First-principles data

Task: estimate the Boltzmann equation in r2SCAN result for marcasite ruthenium diphosphide.
Answer: direction-averaged lattice contribution to the thermal conductivity at 300 K from Boltzmann transport theory at the r2SCAN level 40.26 W/mK, worst-direction phonon thermal conductivity kph at 300 K (Boltzmann transport, r2SCAN) 39.52 W/mK, ratio of κL in the most conductive direction to that in the least conductive at 300 K (Boltzmann transport, r²SCAN) 1.04, mean ratio of phonon line width to phonon frequency at 300 K (DFT-BTE, r2SCAN) 0.37 % and off-diagonal share of the lattice thermal conductivity at 300 K from r2SCAN Boltzmann transport 0.20 %

Task: estimate the HSE06+D3 result for SnGe4Te5 (space group No. 160).
Answer: magnetization M 0.0 μB/atom

Task: estimate the G₀W₀@r2SCAN (with r2SCAN's spin-orbit coupling added) result for SnO (tin(II) oxide) (space group No. 31).
Answer: calculated lowest direct G₀W₀ quasiparticle gap including SOC 3.14 eV and calculated energy difference between the lowest direct and fundamental quasiparticle gaps (G₀W₀ including spin–orbit coupling) 0.75 eV

Q: What does r2SCAN+rVV10 give for Cd2SbAs (space group Pca21)?
A: The enthalpy of formation is -0.1 eV/atom.

Task: estimate the rev-vdW-DF2 result for CF4 (perfluoromethane) (space group No. 217).
Answer: volume 15 Å^3/atom
When CF4 (C2/c) is measured, the volume is 13.32 Å³/atom (diffraction).

Q: What does r2SCAN+rVV10 give for BeSiS3 (space group C222)?
A: The mass per unit volume is 2.51 g/cc, the decomposition energy (negative if stable) is 57 meV atom⁻¹ and the crystal binding energy relative to isolated atoms is 4.48 eV/atom.

Q: What does DFT-r2SCAN give for BeSiB2N4 (space group No. 121)?
A: The mass per unit volume is 3.39 g/cc and the crystal binding energy relative to isolated atoms is 6.21 eV/atom.

Task: estimate the DFT-HSE06 result for Tl2Ag2Mo9Se11 (space group No. 15).
Answer: magnetization M 0.0 μB/atom

Q: What does DFT-r2SCAN give for Pd3PtHg4 (space group No. 139)?
A: The volume is 18 Å^3/atom.

Q: What does r2SCAN+rVV10 give for CsBaSb (space group Pnma)?
A: The mass per unit volume is 4.59 g/cc, the decomposition energy (negative if stable) is -45 meV atom⁻¹ and the crystal binding energy relative to isolated atoms is 2.94 eV/atom.

Q: What does DFT-r2SCAN give for Sr3FeVReO9 (space group No. 164)?
A: The lowest principal plasma energy is 1.49 eV, the ratio of the two largest principal plasma energies (smaller/larger) is 1, the solar absorption efficiency of a flat surface is 69 %, the visible light transmittance of a film 200 nm thick is 24 %, the plasmonic figure of merit −ε′/ε″ at 555 nm is 0.00 and the optical reflectivity at a wavelength of 555 nm is 13 %.

Task: estimate the r2SCAN+U result for Ba3BiFeTi3O12 (space group No. 160).
Answer: enthalpy of formation -2.9 eV/atom

Q: What does DFT-r2SCAN give for a (01-12)-oriented surface of Pt7Al3O6 (space group No. 164)?
A: The vacuum work function is 5.4 eV.

Q: What does strained cells' stresses (r2SCAN+rVV10) give for Ag3Au3Ge10P12 (space group R3m) (temperature: 900, bands: hse06, carriers: electrons, doping: 19)?
A: The longitudinal elastic stiffness given to AMSET is 139 GPa.

Q: What does DFT-r2SCAN give for a (112)-oriented surface of ZnBeSe2 (space group No. 115)?
A: The γ_surf is 0.5 J/m².

Q: What does r2SCAN+U give for CaCrP2O7 (space group P21/c)?
A: The volume is 12 Å^3/atom.
In experiments on CaCrP2O7 (P-1), the volume is 11.85 Å³/atom (diffraction).

Task: estimate the r2SCAN+rVV10 result for CsDyBi2Se5 (space group Pnma).
Answer: mass per unit volume 6.50 g/cc and decomposition energy (negative if stable) 2 meV atom⁻¹

Task: estimate the r2SCAN+rVV10 result for MgCdS2 (space group P3m1).
Answer: enthalpy of formation -1.2 eV/atom

Q: What does DFT-r2SCAN give for Cs4HgGa12Sb6P4 (space group No. 217)?
A: The volume is 26 Å^3/atom.

Task: estimate the DFT-r2SCAN result for BeSeO4 (beryllium selenate) (space group No. 152).
Answer: r2SCAN high-frequency relative permittivity 2.86

Task: estimate the r2SCAN+rVV10 result for Y2TeS2 (space group No. 71).
Answer: bulk modulus K 52 GPa

Task: estimate the Boltzmann equation in PET-MAD, on a structure that the potential relaxed and DFT didn't result for NaCoGeO4 (space group No. 11) (temperature: 300).
Answer: proportion of lattice thermal conductivity due to interband phonon tunnelling at 300 K (Boltzmann transport, machine-learned interatomic potential) 2.53 %, 4ph share of the total scattering rate of heat-carrying phonons at 300 K (phonon BTE with an ML potential) 8.3 %, MLIP-BTE mean free path Λ50 at 50% thermal conductivity accumulation at 300 K 32.4 nm, a-axis lattice thermal conductivity at 300 K (BTE, machine-learned potential) 19.16 W/mK, MLIP-based phonon thermal conductivity in the b direction at 300 K from Boltzmann transport theory 20.98 W/mK and lattice contribution to the c-axis thermal conductivity at 300 K from Boltzmann transport theory with a machine learning potential (MLP) 4.53 W/mK

Task: estimate the DFT-r2SCAN result for VRe4N3 (space group No. 187).
Answer: bulk modulus K 406 GPa

Q: What does DFT-r2SCAN give for LuCo2Si2 (space group No. 129)?
A: The ρ(300 K) is 52 micro-ohm cm.

Task: estimate the DFT-r2SCAN result for La4In3 (space group I4/mmm) (remark: the magnetic order is undecided).
Answer: maximum local moment m_max 0.35 μ_B, spontaneous magnetization 0.10 T, unsigned degree of spin polarisation at EF 7 % and min(E_non-FM) − EFM 3 meV per magnetic atom

Q: What does r2SCAN+U give for Rh3VO6 (space group R3) (temperature: 300)?
A: The Γ_4ph/Γ_total of heat-carrying phonons at 300 K (r2SCAN+U, BTE) is 2.2 % and the MFP above which phonons contribute half of κL at 300 K from the Boltzmann transport equation with r²SCAN+U is 154.1 nm.

Task: estimate the DFT-r2SCAN result for ScMgBe2B8 (space group No. 38).
Answer: mass per unit volume 2.85 g/cc, decomposition energy (negative if stable) 39 meV atom⁻¹, crystal binding energy relative to isolated atoms 5.54 eV/atom and DOS at the Fermi level 0.15 per eV per atom

Q: What does DFT-HSE06 give for BaC2O5 (barium pyrocarbonate) (space group No. 15)?
A: The enthalpy of formation is -1.9 eV/atom.

Q: What does DFT-HSE06 give for pyrite-type zinc dioxide?
A: The magnetization M is 0.0 μB/atom.

Task: estimate the r2SCAN+rVV10 result for HgAlSi5As3 (space group No. 1).
Answer: enthalpy of formation -0.1 eV/atom

Q: What does r2SCAN+rVV10 give for LuTe3 (space group Cmcm)?
A: The bulk modulus K is 48 GPa.

Task: estimate the DFT-r2SCAN result for Cs2CaCdF6 (space group No. 225).
Answer: r2SCAN full-QHA average linear CTE at 300 K 16.9 10⁻⁶/K, absolute ratio of negative- to positive-Grüneisen mode contributions to thermal expansion at 300 K, calculated with r²SCAN 1 % and isochoric thermal pressure coefficient with all vibrational modes fully excited (r2SCAN) 2.87 MPa/K